Simulation summary

Q: What does r²SCAN+U give for triclinic Ag3O8V2 in P-1?
A: The bulk modulus B is 48 GPa.

Q: What does DFT (r2SCAN) give for tetragonal C4Sc2V3 in I4/m?
A: The magnetization M is 0.00 μB per atom.

Q: What does DFT (r2SCAN) give for tetragonal MnPt3 in I4/mmm?
A: The mass per unit volume is 17.69 g/cm³, the cohesive energy per atom is 5.50 eV per atom and the density of states at the Fermi energy is 1.069 per eV per atom.

Task: estimate the DFT (r2SCAN) result for cubic AlMn4V3 in Im-3m.
Answer: magnetization M 0.50 μB per atom

Q: What does DFT (r2SCAN) give for trigonal BaCu3 in P-3?
A: The volume is 23.6 Å^3/atom.

Task: estimate the r²SCAN+U result for CaFeTeO6 in P312.
Answer: bulk modulus B 106 GPa

Task: estimate the DFT (r2SCAN) result for Ti3B27O9N25 in P1.
Answer: volume 9.8 Å^3/atom

Q: What does r²SCAN+rVV10 give for orthorhombic ordered IrTe1.5Se1.5 in Pmn21?
A: The volume is 23.1 Å^3/atom.

Task: estimate the r²SCAN+rVV10 result for Bi2ZnO4 in P21/c.
Answer: volume 15.0 Å^3/atom

Task: estimate the DFT (r2SCAN) result for a He_i center in rhombohedral Ca3Pt9Sc7 in R3m.
Answer: binding energy of a single interstitial He atom -0.86 eV, volume occupied by a single inserted He atom 4.2 Å3 and ΔM_tot of the cell on adding one He atom 0.00 Bohr magnetons

Q: What does r²SCAN+rVV10 give for tetragonal Al2CuSbTe2 in I-4m2?
A: The calculated band gap E_g is 0.98 eV.

Task: estimate the r²SCAN+rVV10 result for rhombohedral Fe2O12S3.
Answer: volume 12.7 Å^3/atom
When it is measured, the volume is 12.75 Å³/atom (diffraction).

Q: What does DFT (r2SCAN) give for hexagonal B4Hf3N in P63/mmc?
A: The mass per unit volume is 11.90 g/cm³, the ΔE vs. competing phases is 34 meV atom⁻¹, the cohesive energy per atom is 7.33 eV per atom and the density of states at the Fermi energy is 0.21 per eV per atom.

Q: What does DFT (r2SCAN) give for tetragonal Be3Ir4Zn in P4/mmm?
A: The bulk modulus B is 257 GPa.

Q: What does r²SCAN+U give for monoclinic BiLaO3 in C2/m?
A: The magnetization M is 0.00 μB per atom.

Q: What does r²SCAN+U give for monoclinic CuF5Zn in P21/c?
A: The largest local moment is 1.21 Bohr magnetons, the saturation magnetization is 0.00 T and the magnetic energy difference ΔE = E_other − E_FM (lowest-energy other order) is -57 meV per magnetic atom.

Q: What does r²SCAN+U give for the (10-2) monoclinic CuMg4O5 surface in C2/m?
A: The E_surf is 0.90 J m-2.

Q: What does G0W0 from r²SCAN give for orthorhombic AlBa3H2NO3 in Cmce?
A: The calculated G₀W₀ quasiparticle band gap is 5.17 eV.

Task: estimate the DFT (r2SCAN) result for monoclinic AlCaLaO6Ti in Pc.
Answer: ΔH_f -3.52 eV per atom

Q: What does r²SCAN+rVV10 give for triclinic Ba12MoP11Sn4 in P1?
A: The ΔH_f is -0.94 eV per atom.

Task: estimate the hybrid DFT (HSE06) result for MgB3N in Immm.
Answer: calculated smallest valence-to-conduction band separation at the same k-point 1.33 eV

Task: estimate the r²SCAN+rVV10 result for tetragonal Al4CoCs2Si2 in I4/mmm.
Answer: volume 23.2 Å^3/atom

Task: estimate the DFT (r2SCAN) result for orthorhombic Co6Pt2Si in Cmcm.
Answer: mass per unit volume 11.90 g/cm³, ΔE vs. competing phases 124 meV atom⁻¹, cohesive energy per atom 5.06 eV per atom and density of states at the Fermi energy 0.65 per eV per atom

Q: What does DFT (r2SCAN) give for Ca15HgO16 in Im-3m?
A: The shear modulus is 75 GPa and the elastic modulus (E) is 185 GPa.

Task: estimate the r²SCANh result for monoclinic Be13Ca2N10 in C2.
Answer: ΔH_f -1.17 eV per atom

Task: estimate the hybrid DFT (HSE06) result for hexagonal ordered WSe0.5S1.5 in P-6m2.
Answer: calculated smallest valence-to-conduction band separation at the same k-point 1.43 eV and calculated E_g^SOC 1.14 eV

Task: estimate the DFT (r2SCAN) result for MgSi2B12 in Cmc21.
Answer: volume 9.4 Å^3/atom
Experimentally, MgSi2B12 (Pnma) has a volume of 9.35 Å³/atom (diffraction).

Q: What does RPBE give for the (01-12) rhombohedral AuInSe2 surface in R-3m (slab: large) (remark: relaxed again to a volume 9% larger than its try's)?
A: The H adsorption energy (RPBE) is 0.61 eV, the RPBE adsorption energy of OOH is 4.53 eV and the DFT-RPBE adsorption energy of atomic hydrogen minus that of OOH is -3.92 eV.

Task: estimate the r²SCAN+U result for a neutral O vacancy in Ba2ZnNiO5 in Amm2.
Answer: change in total cell magnetization due to one vacancy 0.00 Bohr magnetons

Task: estimate the r²SCAN+D4 result for tetragonal BiO2Y2 in I4/mmm.
Answer: bulk modulus B 78 GPa

Q: What does DFT (r2SCAN) give for orthorhombic ordered W0.5Mo0.5S2 in Pmn21?
A: The calculated smallest valence-to-conduction band separation at the same k-point is 1.76 eV.
In the lab, W0.5Mo0.5S2 (alloy, P63/mmc) shows a smallest direct gap of 1.92 eV (80 K, reflectance).

Task: estimate the DFT (r2SCAN) result for the (110) orthorhombic Pd2YZr surface in Amm2.
Answer: E_surf 1.31 J m-2